When Sn2Ge2SSe3 (space group Pm) (-1.2% uniaxial strain along [100]) is calculated with PBEsol0, the theoretical band gap is 1.64 eV.
When fluorite-type PtGa2 is calculated with DFT (PBE), the electronic density of states near the Fermi level (within about 0.2 eV) is 0.417 states/eV per atom and the average Fermi velocity is 9.906 10⁵ m/s.
We ran MACE-MPA-0+D3(BJ) (machine-learned potential) on In7GaTe4Se4 (space group Pm, monoclinic) and found that its bulk modulus K is 24 GPa.
When ordered Mg0.5Zn0.5O (space group P4/mmm, tetragonal) ((001) biaxial strain, ε = +3%) is calculated with PBE0@PBE, the theoretical direct gap Eg,dir is 4.897 eV. Experimentally, Mg0.5Zn0.5O (alloy, P63mc) has a band gap of 4.5 eV (film).
When CaSnPbCl6 (space group P312, trigonal) ((0001) biaxial strain, ε∥ = +2.4%, ε⊥ = 0) is calculated with revTPSS, the hole effective mass mh* harmonically averaged over directions is 0.953 m₀.
We ran MS2 on LaB6 (space group Pm-3m) and found that its electronic density of states near the Fermi level (within about 0.2 eV) is 0.131 states/eV per atom.
We ran DFT-LDA on BaMnPBi (space group I4/mmm, tetragonal) and found that its theoretical band gap is 0.00 eV.
When alpha-PbO2-type tin dioxide is calculated with DFT (PBEsol), the formation energy from the elements is -1.76 eV per atom. As measured, SnO2 (P42/mnm) has a formation enthalpy of -138 kcal/mol (298 K).
We ran DFT (PBE) on InGaAl2O6 (space group R3, rhombohedral) ((0001) biaxial strain, ε∥ = +1%, ε⊥ = 0) (remark: doubtful) and found that its hole effective mass mh* harmonically averaged over directions is 1.769 m₀.
When CsW2O6 (space group Fd-3m) is calculated with DFT (PBEsol), the formation energy from the elements is -2.24 eV per atom.
When cubic perovskite lead metastannate (at 9 GPa) is calculated with GW (G0W0 from PBE), the theoretical band gap is 3.03 eV. When PbSnO3 (Fd-3m) at ambient pressure is measured, the band gap is 2.8 eV (powder, UV-vis diffuse reflectance).
When In2HfNbSi2 (space group P-3m1, trigonal) is calculated with SevenNet-0 (machine-learned potential) (remark: without LO-TO splitting), the highest phonon wavenumber at q = 0 (without LO–TO splitting) is 211 cm^-1.
We ran rev-vdW-DF2 on Pt2ZnSn (space group F-43m, cubic) (at 8 GPa) and found that its lowest optical-branch frequency at the BZ center (negative for an imaginary mode) is 92.94 cm^-1.
When spinel cadmium chromium sulfide (space group Fd-3m, cubic) ((001) biaxial strain, ε∥ = +1%, ε⊥ = 0) is calculated with HSE06 hybrid DFT, the largest atomic spin magnetic moment is 2.895 Bohr magnetons. Experimentally, unstrained CdCr2S4 (normal cubic spinel, Fd-3m) has an ordered moment of 3 μB (single crystal, for Cr, 2 K, SQUID magnetometry).
We ran DFT (PBE) on HgZn2Sn3P6 (space group P-4m2) (+1% biaxial strain in the (110) plane) and found that its atomic volume is 24.5 A^3/atom.
We ran PET-OMat-S (machine-learned potential) on TlGaAs2 (space group P4/mmm, tetragonal) and found that its elastic constant C11 is 71.50 GPa, its elastic constant C12 is 71.86 GPa, its elastic constant C13 is 21.68 GPa, its elastic constant C33 is 96.41 GPa and its elastic constant C44 is 4.63 GPa.